{"compound": "AlGa2InS6", "space_group": "C2/c", "system": "neutral antisite indium on the aluminum sublattice, cell size N_atoms = 40", "method": "r2SCAN+D3(BJ)-ATM", "calculated widest DOS gap near the Fermi level EF [eV]": 1.806, "calculated occupied-unoccupied gap [eV]": 1.806}
{"compound": "Cl3Li6N", "space_group": "P-3m1", "system": "neutral lithium vacancy defect (next to 3 Li and 3 N), cell size N_atoms = 40", "method": "WC", "calculated widest DOS gap near the Fermi level EF [eV]": 2.123, "calculated occupied-unoccupied gap [eV]": 0.000}
{"compound": "AgF6Na2Sc", "space_group": "R3", "method": "DD-RSH-CAM", "calculated widest DOS gap near the Fermi level EF [eV]": 9.142, "calculated occupied-unoccupied gap [eV]": 9.142}
{"compound": "ordered GaAs0.5Sb0.5", "space_group": "P1", "measured": "GaAs0.5Sb0.5 (alloy, F-43m): band gap 0.81 eV", "method": "r2SCAN+D3(BJ)-ATM", "calculated widest DOS gap near the Fermi level EF [eV]": 0.480, "calculated occupied-unoccupied gap [eV]": 0.480}
{"compound": "Ag5F8In", "space_group": "I-4", "system": "neutral silver vacancy defect (11-fold site), cell size N_atoms = 28", "method": "HSEsol", "remark": "doubtful", "calculated widest DOS gap near the Fermi level EF [eV]": 1.167}
{"compound": "Mg3Sn2ZnO6", "space_group": "Pm", "method": "HSE06+D3(BJ)", "calculated widest DOS gap near the Fermi level EF [eV]": 2.887, "calculated occupied-unoccupied gap [eV]": 2.887}
{"compound": "CaHf4O12Sr3", "space_group": "Pm", "system": "sulfur substitutional on oxygen (site 2 of 8), 1 out of 24", "method": "LMBJ", "calculated widest DOS gap near the Fermi level EF [eV]": 5.493, "calculated occupied-unoccupied gap [eV]": 5.493}
{"compound": "β-HgS", "space_group": "F-43m", "measured": "HgS (F-43m): optical gap 0.54 eV (film, absorption edge from transmission and reflection)", "method": "HISS", "calculated widest DOS gap near the Fermi level EF [eV]": 0.810, "calculated occupied-unoccupied gap [eV]": 0.810}
{"compound": "ordered Sc0.5Al0.5N", "space_group": "Pm", "system": "neutral aluminum vacancy defect (site 3 of 4), cell size N_atoms = 32", "method": "OFR2", "remark": "doubtful: the cell, or its vacuum, may be too small for this result", "calculated widest DOS gap near the Fermi level EF [eV]": 1.460, "calculated occupied-unoccupied gap [eV]": 0.530}
{"compound": "Cd2MgSe6Zn3", "space_group": "P3m1", "system": "neutral selenium vacancy defect (site 5 of 6), cell size N_atoms = 36", "method": "HSE06", "calculated widest DOS gap near the Fermi level EF [eV]": 1.831, "calculated occupied-unoccupied gap [eV]": 1.831}
{"compound": "In4Se3S", "space_group": "P-6m2", "system": "Te substituting for Se (site 2 of 3), 1 in 18", "method": "DD-RSH-CAM", "calculated widest DOS gap near the Fermi level EF [eV]": 1.448, "calculated occupied-unoccupied gap [eV]": 1.448}
{"compound": "AlIn5PSb5", "space_group": "P1", "system": "gallium substitutional on indium (site 2 of 5), 1 out of 20", "method": "HSE06", "calculated widest DOS gap near the Fermi level EF [eV]": 0.392, "calculated occupied-unoccupied gap [eV]": 0.392}
{"compound": "CoCrLa2O6", "space_group": "R-3", "method": "HSE06", "calculated widest DOS gap near the Fermi level EF [eV]": 2.950, "calculated occupied-unoccupied gap [eV]": 2.950, "maximum spin magnetic moment on a single atom [μ_B]": 2.519}
{"compound": "B1 NY", "measured": "band gap 1.5 eV", "method": "TASK", "calculated widest DOS gap near the Fermi level EF [eV]": 1.133, "calculated occupied-unoccupied gap [eV]": 1.133}
{"compound": "Mg3SSe2", "space_group": "Cc", "system": "chlorine substitutional on sulfur, 1 out of 6", "method": "PBEsol+D3(BJ)", "calculated widest DOS gap near the Fermi level EF [eV]": 2.713, "calculated occupied-unoccupied gap [eV]": 0.000}
{"compound": "Ba3Sc2Cu2O5S2", "space_group": "I4/mmm", "measured": "band gap 3.24 eV (powder, diffuse reflectance)", "method": "HSEsol", "calculated widest DOS gap near the Fermi level EF [eV]": 2.901, "calculated occupied-unoccupied gap [eV]": 2.901}